Computed values

- intermetallic Nb₃Au (Pm3̄n): vdW-DF2 volume 19.2 Å³ per atom [experimental value: volume = 17.56 Å³/atom (diffraction)]
- rocksalt EuTe: vdW-DF3-opt2 bulk modulus 38 GPa [experimental value: bulk modulus = 35.7 GPa (77.6 K)]
- CrS (C2/c): PBE0 formation energy -1.03 eV per atom [experimental value: formation enthalpy = -155.6 kJ/mol (monoclinic, 298 K)]
- SeO2 (P42/mbc): hybrid DFT (HSE06) volume 15.6 Å³ per atom [experimental value: volume = 14.65 Å³/atom (173 K, diffraction)]